Calculated properties

With r²SCAN, we obtain for Heusler MgNi2In (Fm-3m) a formation energy of -0.18 eV per atom. Calculations on the (041) surface of HoMoB4 (Pbam) with r²SCAN yield a work function of 4.08 eV. With r2SCAN+U, we obtain for Li2Mn3TiO8 (C2/m) a bulk modulus of 128 GPa. Calculations on calcite-type gallium orthoborate (R-3c) with r²SCAN yield a density of 4.98 g/cm³, an energy above competing phases of -28 meV/atom and a cohesive energy of 5.85 eV/atom. With r²SCAN, we obtain for HfMoN2 (Pnma) a magnetic moment of 0.00 μB per atom. With r²SCAN, we obtain for CoScTe (F-43m) a formation energy of -0.77 eV per atom. Calculations on HoNiGe (Pnma) with r²SCAN (remark: 4f moments left out) yield a magnetic moment of 0.00 μB per atom. With r²SCAN, we obtain for CrMnB3 (Cmcm) a density of 5.78 g/cm³, an energy above competing phases of -4 meV/atom, a cohesive energy of 5.46 eV/atom and a states at Fermi level of 0.34 per eV per atom. With PBEsol+DMFT at 600 K with a fixed double counting, paramagnetic, we obtain for ZrNiZn4 (Cmcm) (double counting: fixed, bands: pbesol, kelvin: 600) a paramagnet's gap by DMFT of 0.0 eV, a mass enhancement by DMFT of 1.10, an electronic heat capacity coefficient γ by DMFT, per formula unit of 7.2 mJ/(mol K²), a paramagnet's largest lasting local moment along one axis by DMFT of 0.04 μB and a largest instantaneous local moment along one axis by DMFT of 0.92 μB. Calculations on the (102) surface of Zr2Zn (I4/mmm) with r²SCAN yield a work function of 3.74 eV. With DFT-LDA, we obtain for LaNiSb (P63/mmc) a bulk modulus of 98 GPa. Calculations on the (21-1) facet of TiV5 (C2/m) with r²SCAN yield a work function of 3.69 eV. With r²SCAN, we obtain for the (110) facet of Rb3AuPb4 (Pmmn) an ionization energy of 2.29 eV. In the lab, SiC (R3m) shows a band gap of 2.73 eV (24-layer polytype, the lowest indirect exciton gap, at an unstated temperature). Calculations on 24R-carborundum (R3m) with HSE yield a theoretical band gap of 2.60 eV. Calculations on Cd2Ge2As3P (C2) with r2SCAN+rVV10 yield a bulk modulus of 67 GPa. Calculations on KCu2S3 (Cmcm) with r²SCAN yield a magnetic moment of 0.00 μB per atom. Calculations on MgCdZn2S4 (I-42m) with r²SCAN yield a magnetic moment of 0.00 μB per atom. As measured, Ca2CdAs2 (Cmc21) has a volume of 25.44 Å³/atom (296 K, diffraction). Calculations on Ca2CdAs2 (Cmc21) with HSE06+D3 yield a volume of 23.8 Å³ per atom. Calculations on Ti4Zn3Al (Pmmm) with r²SCAN yield a bulk modulus of 115 GPa. With r2SCAN+U, we obtain for Cu3InO6 (Cmmm) a theoretical least direct gap of 0.74 eV. With HSE, we obtain for Si2(CN2)N2 (Aea2) a theoretical least direct gap of 5.82 eV. With AFQMC on cohesion (against r2SCAN), we obtain for antiperovskite Mg3AsN (Pm-3m) a correction by AFQMC to the cohesive energy of -0.04 eV per atom. With GGA-PBEsol, we obtain for the (121) surface of CaNbO3 (Pnma) a surface energy of 1.40 J/m². Calculations on the (0001) facet of Ba2PI (R-3m) with r²SCAN yield a surface energy of 0.33 J/m². Calculations on HfZrN (Pmn21) with r²SCAN yield a volume of 15.7 Å³ per atom. Calculations on NaFe2GeN (Cmcm) with r2SCAN+DMFT at 600 K with a fixed double counting yield a magnetic ions' share of the states at the poorer edge of the gap by DMFT, taken as 0 if there is no gap or a wide band sets it of 0.00 %. With HSE, we obtain for chalcopyrite BeSnAs2 (I-42d) a theoretical band gap of 1.32 eV. Calculations on Li2SnN2 (P-3m1) with AFQMC on cohesion (against r2SCAN) yield a correction by AFQMC to the cohesive energy of 0.09 eV per atom. Calculations on the (100) surface of KZrS2F (Pnma) with r2SCAN+rVV10 yield a surface energy of 0.25 J/m². With r²SCAN, we obtain for CoIrO4 (Cmmm) a density of 9.09 g/cm³, an energy above competing phases of 8 meV/atom, a cohesive energy of 4.93 eV/atom and a states at Fermi level of 0.42 per eV per atom. With r2SCAN+U, we obtain for Mg3Ni3MnO8 (R-3m) (remark: with a gain too small to trust) a period of the spin spiral of 21 Å, an angle from collinear of the spiral's nearest spins that turn of 41 ° and a twist of the spin spiral of 172 ° per nm. With r2SCAN+rVV10, we obtain for Mg2Ga2Te5 (P-3m1) a density of 5.14 g/cm³, an energy above competing phases of 26 meV/atom and a cohesive energy of 3.12 eV/atom.